Simulation summary

crystal, space group, case, measured, method, volume per atom [Å^3/atom]
SnCu3O4, "Pc, no. 7", -, -, GGA-PBEsol, 12.1
NbN (niobium nitride), "Fm-3m, no. 225", at 1.5 GPa, NbN (Fm-3m) at ambient pressure: volume 10.47 Å³/atom (diffraction), r²SCAN, 10.7